Calculated properties

With DFT-PBEsol, we obtain for CuInSnTeSe3 [P1] (uniaxial strain ε = -2.4% along [010]) a volume of 27 Å³/atom.
Calculations on HfZr2PdNi3Sb4 [Pm] with DFT (LDA) (remark: doubtful: it includes the strain energy of another functional's geometry) yield a formation energy of -0.5 eV/atom.
Calculations on Mg2Ti3O8 [C2/m] with DFT-PBEsol yield a volume of 11 Å³/atom.
Calculations on Hg3BiI3 [Pm] with DFT-r2SCAN yield a lattice constant a of 7.513 Å, a lattice constant b of 5.134 Å, a lattice constant c of 7.579 Å, a density of 6.928 g/cm³, a mean distance to the nearest neighbour of 2.854 Å and a β of the conventional cell of 102.3 °.
With DFT-PBEsol, we obtain for HfTaGe [P4/nmm] a formation energy of -0.6 eV/atom.
Calculations on a nanosheet of Ge2SeTe (uniaxially strained by +3% along a shortest lattice vector, transverse dimensions unchanged) with DFT (LDA) (remark: doubtful) yield an ionization energy of 4.6 eV.
With DFT-r2SCAN, we obtain for MnAl12 [Im-3] (+1.5% uniaxial strain along [111]) a density of states within about 0.4 eV of the Fermi level of 0.274 states/eV per atom, an energy relative to the unstrained cell of 2.056 meV/atom and a uniaxial stress, positive in tension of 2.768 GPa.
With DFT-r2SCAN, we obtain for TlAlPo2 [I4/mcm] ((001) biaxial strain, ε = +1.5%) an onset of strong absorption (10 per μm) of 1.756 eV, a reflectance at 589 nm of 38.34 %, a refractive index at 589 nm of 4.085, an extinction coefficient at 589 nm of 0.803, a refractive index at 193 nm of 1.189 and an extinction coefficient at 193 nm of 2.273.
With DFT-r2SCAN, we obtain for Sc3PtNi2 [P4/mmm] a lattice constant a of 3.193 Å, a lattice constant c of 9.602 Å, a density of 7.586 g/cm³ and a mean distance to the nearest neighbour of 2.749 Å.
Calculations on K2PdS2 [Pbam] with DFT-r2SCAN yield a volume of 24 Å³/atom.
Calculations on Sn5SSe4 [C2/m] (pressure: 1.5 GPa) with DFT-r2SCAN yield a volume of 26 Å³/atom.
With MS2, we obtain for NiSi [Pmmn] ([010], [100] shear strain component = +5.4%) a calculated band gap of 0.0 eV. Measurements on unstrained NiSi (Pnma) find a band gap of 0 eV (metallic, no gap).
With MACE-MPA-0+D3(BJ) (machine-learned potential), we obtain for C2H8Cl2N4S2Zn [P-1] (remark: without LO-TO splitting) a highest zone-center phonon frequency of 3539 cm-1.
With BEEF-vdW, we obtain for LuAu2 [P6/mmm] a formation energy of -0.6 eV/atom.
Calculations on NiPtO4 [P-3m1] (uniaxial strain ε = -1% along [0001]) with SCAN0 yield a calculated band gap of 2.2 eV.
Calculations on Hf4InGa [Cmmm] with DFT-r2SCAN yield a density of states within about 0.2 eV of the Fermi level of 0.360 states/eV per atom.
With HSE12, we obtain for Se [C222_1] (uniaxial strain ε = -3% along [010]) a calculated smallest direct gap of 2.354 eV and a hole mass (harmonic mean over directions) of 0.825 m_e. In experiments on unstrained Se (P3221), the smallest direct gap is 1.95 eV (at an unstated temperature). In experiments on unstrained Se (trigonal, P3121), the hole mass is 1.4 m_e (density-of-states).
With rVV10, we obtain for Mo2ReSnS8 [Amm2] a volume of 20 Å³/atom.
With DFT-r2SCAN, we obtain for MoRu4Co3 [Cmm2] (at 1.5 GPa) a net magnetic moment of 0.5 μB/atom.
Calculations on SiCl3 [R-3] with HLE17 (remark: doubtful) yield a hole mass (harmonic mean over directions) of 3.030 m_e.
With DFT-PBEsol, we obtain for ZnMg2S2Se [C2] a mean electron effective mass of 0.36 m_e.
Calculations on C22H12N2O2S [P-1] (pressure: 3 GPa) with HSE06+D3(BJ) (remark: doubtful: the cell isn't fully relaxed) yield a volume of 9 Å³/atom. Experimentally, C22H12N2O2S (P-1) at ambient pressure has a volume of 10.21 Å³/atom (173 K, diffraction).
Calculations on C6H18Cr2N12 [R-3] (+0.8% uniaxial strain along [1-100]) with rVV10 yield a volume of 10 Å³/atom.
Calculations on TiNb2MoO6 [R3] with DFT-PBEsol yield a formation energy of -2.4 eV/atom.
With DFT-HSE06, we obtain for Y2CoIr2Ni [C2/m] a volume of 16 Å³/atom.
With DFT-PBEsol, we obtain for Al4PBiSb2 [I-42m] a volume of 27 Å³/atom.
Calculations on rhombohedral perovskite LaAlO3 ([0001], [11-20] shear strain component = +4.5%) with TASK yield an onset of strong absorption (10 per μm) of 5.996 eV, a reflectance at 589 nm of 10.72 %, a refractive index at 589 nm of 1.974, an extinction coefficient at 589 nm of 0.000, a refractive index at 193 nm of 2.598 and an extinction coefficient at 193 nm of 0.409. Experimentally, unstrained LaAlO3 (R-3c) has a refractive index of 2 (single crystal, at 611 nm).
Calculations on Sc2Zr6AsP3 [Amm2] with DFT-r2SCAN yield a density of 5.908 g/cm³, a mean distance to the nearest neighbour of 2.726 Å, a lattice constant a of 5.504 Å, a lattice constant b of 5.505 Å, a lattice constant c of 14.94 Å and a mean distance from the Zr site to its first shell of neighbours of 2.940 Å.
With PET-OMat-S (machine-learned potential), we obtain for NiAg5In4 [C2/m] (remark: without LO-TO splitting) a highest zone-center phonon frequency of 208 cm-1.
With r2SCAN+D3(BJ), we obtain for C24H12 [P2_1/c] (pressure: 3 GPa) a longest distance from C to its first shell of neighbours of 1.416 Å and a change in volume of -13.03 %.
With PBEsol+DMFT, we obtain for TiS [P63/mmc] a largest lasting moment of a d shell in the paramagnet of 0.209 μB, a largest instantaneous moment of a d shell of 1.622 μB and a mass enhancement of the quasiparticles of 1.289.
Calculations on brownmillerite Sr2In2O5 [Ima2] with GW (G0W0 from r2SCAN) yield a calculated band gap of 2.3 eV.